Experiment gives unstrained O10Sr4Ti3 (I4/mmm) an electronic permittivity of 4.7 (powder, infrared reflectivity fit). With r²SCAN, we obtain for Ruddlesden–Popper O10Sr4Ti3 ((110) biaxial strain, ε = -0.8%) a lowest ω_opt(Γ) (< 0 if imaginary) of 45.54 cm^-1, a one-third of the trace of the high-frequency dielectric tensor of 5.092 and a mean long-wavelength refractive index of 2.256.
With HSE, we obtain for AlCrNiTi [F-43m, #216] (+2.4% uniaxial deformation along [001]) a calculated band-gap energy of 0.2 eV.
With DFT-LDA, we obtain for ordered Sn0.2Ge0.8Se0.8Te0.2 [R3m, #160] a lowest ω_opt(Γ) (< 0 if imaginary) of 43.25 cm^-1.
With r2SCAN+D3(BJ), we obtain for Au3Ga3S3SeTe2 [P31m, #157] a lowest ω_opt(Γ) (< 0 if imaginary) of 25.57 cm^-1.
With r²SCAN, we obtain for Al3NiRu2 [P-3m1, #164] (remark: without LO-TO splitting) a maximum zone-center phonon frequency (no LO-TO splitting) of 362 cm^-1.
Calculations on Ba2Br6RbTl [R3, #146] (keeping the KTlBa2Br6 lattice) with r²SCAN yield an εs of 7.
Calculations on CaSb2HfO6 [R3] with HSE yield a calculated band-gap energy of 4.5 eV.
With HSE, we obtain for YScIn2N4 [P4mm] (-3% uniaxial strain along [001]) a calculated direct band gap of 1.764 eV.
Calculations on Na2MnGeS4 [I-4] with PET-OMat-S (machine-learned potential) yield an atomic volume of 24 Å³ per atom.
Calculations on CdMgSn2Sr [F222, #22] with GGA-PBEsol yield a N(E) within ~0.4 eV of EF of 0.384 states/eV per atom and a maximum phonon frequency at Γ (simulation cell) of 215.2 cm^-1.
Calculations on B6Sc2W [P6/mmm, #191] with GGA-PBEsol (remark: without LO-TO splitting) yield a maximum zone-center phonon frequency (no LO-TO splitting) of 877 cm^-1.
Measurements on unstrained Cl2Hg3Se2 (I213) find a band gap of 3.2 eV (diffuse reflectance). With HISS+SOC, we obtain for Cl2Hg3Se2 [I213, #199] (keeping the Hg3Te2Cl2 lattice) a calculated direct band gap of 3.347 eV.
Calculations on AuPd2Sc3 [P4/mmm, #123] with GGA-PBEsol yield a N(E) within ~0.2 eV of EF of 0.729 states/eV per atom, an intraband plasma frequency ωp (isotropic average) of 5.882 eV, a bare in-plane plasma frequency ωp,ab of 6.085 eV, an intraband plasma energy for polarisation parallel to the c axis of 5.455 eV, an orientation-averaged ρλ product of 8.449 10⁻¹⁶ Ω m² and a ρλ perpendicular to the c-axis of 8.014 10⁻¹⁶ Ω m².
Calculations on MgIn2S4 [P-42m] with GGA-PBEsol yield a lowest ω_opt(Γ) (< 0 if imaginary) of 67.39 cm^-1, a one-third of the trace of the high-frequency dielectric tensor of 5.598 and a mean long-wavelength refractive index of 2.366.
With LDA+U, we obtain for NiOTe [P4/nmm, #129] (remark: doubtful: a missing or small moment may come from starting with too little spin, or none) a N(E) within ~0.4 eV of EF of 0.656 states/eV per atom.
With DFT-LDA, we obtain for Al5AsSb4 [R3m] (+0.75% shear strain between [0001] and [11-20]) a calculated band-gap energy of 0.4 eV.